Calculations on orthorhombic RaAc11Sb4Te8 in Pmmm, orthorhombic with r2SCAN+rVV10 yield an E_f of -1.72 eV per atom.

With r2SCAN meta-GGA, we obtain for Ni7In4Sn3 in P6/m a total magnetic moment per atom of 0.00 Bohr magnetons per atom.

With GGA-PBEsol, we obtain for tetragonal Sr2MgRuSi2 in P4/nmm, tetragonal a shear modulus G of 37 GPa and a modulus of elasticity in tension of 91 GPa.

Calculations on cubic Ni2Zn3Ge in Fd-3m, cubic with r2SCAN+rVV10 yield a density ρ of 8.34 g/cm3, a decomposition energy (negative if stable) of 13 meV atom⁻¹, a cohesive energy of the solid of 3.38 eV per atom and a Fermi-level density of states of 0.31 per eV per atom. Experiment gives it a density of 7.96 g/cm³ (Ni2SiZn3 type, X-ray density, X-ray diffraction).

With r2SCAN meta-GGA, we obtain for the (010) surface of HfTiSi3Se in Cmcm (remark: on (010), next to Hf and Se) a r²SCAN barrier height Eb for dissociative chemisorption of gaseous H2 of 2.16 eV, a transition-state (TS) energy for H2 splitting at the r2SCAN level of 2.16 eV and an EFS(H2 dissociation, adjacent fragments, r²SCAN) of 1.87 eV.

Calculations on rhombohedral Sb7Te in R-3m, rhombohedral with r2SCAN+rVV10 yield a shear modulus G of 17 GPa and a modulus of elasticity in tension of 45 GPa.

Calculations on rhombohedral Ba2MgTeO6 in R-3m, rhombohedral with r2SCAN meta-GGA yield a shear modulus G of 62 GPa and a modulus of elasticity in tension of 156 GPa.

With r2SCAN meta-GGA, we obtain for Li5AlTe4 in P21/m a cell volume per atom of 25.0 Å³ per atom.

Calculations on LaRh in P63/mmc with r2SCAN meta-GGA yield a cell volume per atom of 24.8 Å³ per atom.

With r2SCAN+rVV10, we obtain for a neutral vacant O site (Va(O)) in orthorhombic AlVO4 in Cmcm, orthorhombic (O-rich) a ΔEf of 5.08 eV.

Calculations on KHgB2CN in Cm with r2SCAN+rVV10 yield a bulk modulus K of 46 GPa.

Calculations on orthorhombic Ba2AgInTe3 in Cmce, orthorhombic with HSE06 hybrid DFT yield a calculated bandgap of 0.69 eV.

With r2SCAN meta-GGA, we obtain for cubic Zr5Nb3N8 in Im-3m, cubic a total magnetic moment per atom of 0.00 Bohr magnetons per atom.

With HSE06 hybrid DFT, we obtain for orthorhombic LiMgN in Pnma, orthorhombic a calculated smallest direct gap of 3.48 eV. Measurements on LiMgN (alloy, Fm-3m) find a band gap of 3.2 eV (photoacoustic spectroscopy).

With r2SCAN meta-GGA, we obtain for orthorhombic Th2ZrO6 in Immm, orthorhombic a cell volume per atom of 13.4 Å³ per atom.

With HSE06+D3, we obtain for KMg2BiTe in Pnma an E_f of -0.75 eV per atom.

With r2SCAN meta-GGA, we obtain for Ca4NiO6 in R-3c a cell volume per atom of 12.0 Å³ per atom.

With G0W0 with spin-orbit coupling, we obtain for tetragonal Y2Ge2O7 in P4_12_12, tetragonal a calculated bandgap of 6.70 eV.

With r2SCAN+rVV10, we obtain for monoclinic InAlN2 in Cm, monoclinic a shear modulus G of 88 GPa and a modulus of elasticity in tension of 226 GPa.

Calculations on Ga2TeSe in Pmma with the study of doping limits (r2SCAN+rVV10, against HSE06's band edges) yield a p-type doping limit relative to the valence band maximum of -0.77 eV.

Calculations on tetragonal Cs2BaZn4Ga4Sb8O32 in P-4, tetragonal with PBEsol, with faces that a learned potential relaxed and DFT didn't yield a formation energy of a 5 nm nanoparticle from MLIP-relaxed slabs (no DFT relaxation) of -1.579 eV per atom.

With RPBE, we obtain for a tetragonal FeNiSi4(101) slab in P4/mmm, tetragonal (slab: large) a RPBE ΔE_ads(*H) of -0.36 eV, a RPBE ΔE_ads(*S) of -0.86 eV and a ΔE_H* − ΔE_S* (RPBE) of 0.51 eV.

With optB86b-vdW, we obtain for trigonal CsNaMg8Sb2Te6 in P-3m1, trigonal a cell volume per atom of 33.3 Å³ per atom.

Calculations on rhombohedral CuBe7Zn4 in R3m, rhombohedral with r2SCAN meta-GGA yield a density ρ of 5.31 g/cm3, a decomposition energy (negative if stable) of 62 meV atom⁻¹, a cohesive energy of the solid of 3.01 eV per atom and a Fermi-level density of states of 0.22 per eV per atom.

Calculations on rhombohedral Ti2GaSnC in R3m, rhombohedral (compare: mixture) with DFT-LDA yield a band gap calculated within the local density approximation of 0.00 eV.

Calculations on tetragonal KSc4ZrOsIr3Au2 in P4mm, tetragonal with GGA-PBEsol yield an E_f of -0.73 eV per atom.

Calculations on Ba6Al2Te3O18 in Immm with r2SCAN meta-GGA yield a total magnetic moment per atom of 0.00 Bohr magnetons per atom.

Calculations on CuHgPS4 in Pna21 with r2SCAN meta-GGA yield a cell volume per atom of 20.8 Å³ per atom.

With r2SCANh, we obtain for triclinic Bi3Ge5BTeO18 in P1, triclinic a total magnetic moment per atom of 0.00 Bohr magnetons per atom.

Calculations on rhombohedral MnFe3Co4 in R-3m, rhombohedral with r2SCAN meta-GGA yield an E_f of 0.06 eV per atom.

With r2SCAN meta-GGA, we obtain for Ta2Co5Rh in P4/mmm a largest site-resolved magnetic moment of 1.13 Bohr magnetons, a spontaneous magnetization of 0.43 T, an abs(P(EF)) of 91 % and an energy of the lowest non-ferromagnetic order relative to the ferromagnetic state of 9 meV per magnetic atom.

Calculations on orthorhombic Li2CuO2 in Immm, orthorhombic with r2SCAN+U yield a bulk modulus K of 100 GPa.